Computed values

1. RbHgGeF₇ (Cmcm): r²SCAN static relative permittivity 6.0
2. gallium monosulfide (C2/m): r2SCAN+D4 static relative permittivity 9.6; vs observed: GaS (P63/mmc): static permittivity 8.63 (average over crystal directions)
3. Al₄B₆O₁₅ (R3): r²SCAN static relative permittivity 5.5
4. Na₃B₇O₁₂ (P1̄): r²SCAN static relative permittivity 5.0
5. K₂ZnSnSe₄ (I4̄2m): r²SCAN static relative permittivity 9.0
6. Tl₂ThSn₂Te₅ (C2/m): r2SCAN+rVV10 static relative permittivity 93.6
7. Sr₃O₂(O₂) (Cm): r²SCAN static relative permittivity 19.2
8. monoclinic sodium azide: HSE06 static relative permittivity 5.2; vs observed: NaN3 (R-3m): static permittivity 6.4
9. Rb₂AgNbTe₄ (Fddd): r2SCAN+rVV10 static relative permittivity 8.6
10. Cs2KBiBr6 (P21/c): r2SCAN+rVV10 static relative permittivity 6.9
11. InGaS₂ (P1̄): r2SCAN+rVV10 static relative permittivity 12.5
12. monoclinic GaAlO3 (C2/m): r²SCAN static relative permittivity 9.6